Task: estimate the DFT-HSE06 result for SrH4O2BrCl in Cm.
Answer: calculated minimum direct band gap 6.169 eV

Q: What does DFT (LDA) give for Mg4Pd3In in P4/mmm (remark: doubtful: it includes the strain energy of another functional's geometry)?
A: The heat of formation is -0.57 eV per atom.

Task: estimate the TM result for WC-type ZrS.
Answer: cell volume per atom 17.6 A^3/atom
In experiments on ZrS (P4/nmm), the volume is 19.88 Å³/atom (diffraction).

Q: What does DFT-HSE06 give for VTaRh6 in P4/mmm?
A: The heat of formation is -0.64 eV per atom.

Q: What does MACE-MPA-0 (machine-learned potential) give for In4Al3As2Sb5 in R3m (+3% uniaxial strain along [0001], other dimensions held)?
A: The E_strain is 7.203 meV/atom and the axial stress under uniaxial loading (tensile positive) is 2.366 GPa.

Task: estimate the GAM result for Ba2La4SO7 in R3m (+4.5% biaxial strain in the (0001) plane).
Answer: E_strain 33.04 meV/atom and mean in-plane stress (negative in compression) 5.379 GPa

Task: estimate the AM05 result for zinc-blende BeSe in F-43m (-1.2% biaxial strain in the (111) plane).
Answer: calculated minimum direct band gap 4.376 eV
Experiment gives unstrained BeSe (zincblende, F-43m) a smallest direct gap of 5.5 eV (direct gap at zone centre).

Task: estimate the DFT-HSE06 result for Ti6CuPd in Pm-3.
Answer: cell volume per atom 15.7 A^3/atom

Task: estimate the SCAN+rVV10 result for ZrTaAlC in P-6m2.
Answer: electronic DOS in a window of about ±0.2 eV centered on the Fermi energy 0.377 states/eV per atom and E − E(P63mc) 9.99 meV/atom

Task: estimate the PET-OMAD-S+D3(BJ) (machine-learned potential) result for BeZn2S2Se in I-4m2.
Answer: elastic stiffness coefficient c44 46.74 GPa, ν (Hill average) 0.303, polycrystalline longitudinal sound velocity 5.467 km/s, v_t (polycrystal) 2.905 km/s and θ_D from elastic constants 369.7 K

Q: What does DFT-PBEsol give for MgYNi2P2 in P-3m1 (remark: doubtful: two programs disagree under PBEsol)?
A: The unscreened plasma frequency along c is 2.105 eV and the ρ × λ parallel to the c axis is 43.22 10⁻¹⁶ Ω m².

Task: estimate the DFT-PBEsol result for ScGa2AlO6 in C2/m.
Answer: heat of formation -2.52 eV per atom

Q: What does DFT-PBEsol give for Ti4C2SbP in P-6m2?
A: The electrical resistivity at 300 K is 39.5 μΩ-cm.

Q: What does PET-OMAD-S (machine-learned potential) give for YHfCu4 in P4/mmm?
A: The elastic stiffness coefficient c44 is 52.38 GPa and the ν (Hill average) is 0.334.

Task: estimate the GW (G₀W₀@r2SCAN) result for AgP2 in P21/c (+2% biaxial strain in the (100) plane).
Answer: calculated bandgap 1.22 eV

Q: What does DFT-r2SCAN give for PtTiCu2 in Cmmm?
A: The electronic DOS in a window of about ±0.2 eV centered on the Fermi energy is 0.518 states/eV per atom, the Fermi velocity averaged over the Fermi surface is 4.083 10⁵ m/s, the direction-averaged Drude plasma frequency is 4.421 eV and the mean ρ_0 × λ over crystal directions is 12.30 10⁻¹⁶ Ω m².

Q: What does MS2 give for trigonal BaSi2?
A: The electronic DOS in a window of about ±0.2 eV centered on the Fermi energy is 0.254 states/eV per atom and the Fermi velocity averaged over the Fermi surface is 5.728 10⁵ m/s.

Task: estimate the DFT-HSE06 result for Pb3ZnS2Te2 in R3m.
Answer: heat of formation -0.41 eV per atom

Task: estimate the DFT-PBEsol result for Zr2PdAu3Al2 in P3m1.
Answer: compression modulus 155 GPa

Q: What does B1WC give for In2GaAlP4 in I-42m?
A: The calculated minimum direct band gap is 2.149 eV.

Q: What does TM give for BaCaNb2B8 in Immm?
A: The electronic DOS in a window of about ±0.4 eV centered on the Fermi energy is 0.271 states/eV per atom.

Q: What does rev-vdW-DF2 give for L11 PtCu in R-3m (at 3 GPa)?
A: The wavenumber of the lowest-lying optical phonon at the Brillouin zone centre (negative if imaginary) is 111.4 cm^-1.

Q: What does DFT-HSE06 give for Ba2SnS4 in Ama2?
A: The ρ_calc is 4.021 g/cm³, the average nearest-neighbor distance is 2.581 Å, the unit-cell parameter a is 10.40 Å, the cell length b is 10.90 Å, the lattice parameter c is 7.605 Å and the average bond length from Ba to its 7 closest atoms is 3.295 Å.
Experimentally, Ba2SnS4 (α, monoclinic, P21/c) has a density of 4.09 g/cm³ (directly measured density).

Task: estimate the DFT-PBEsol result for Mg3InSc4Ni2 in Amm2.
Answer: electronic DOS in a window of about ±0.4 eV centered on the Fermi energy 0.639 states/eV per atom and max. Γ phonon freq. (computed cell) 271.9 cm^-1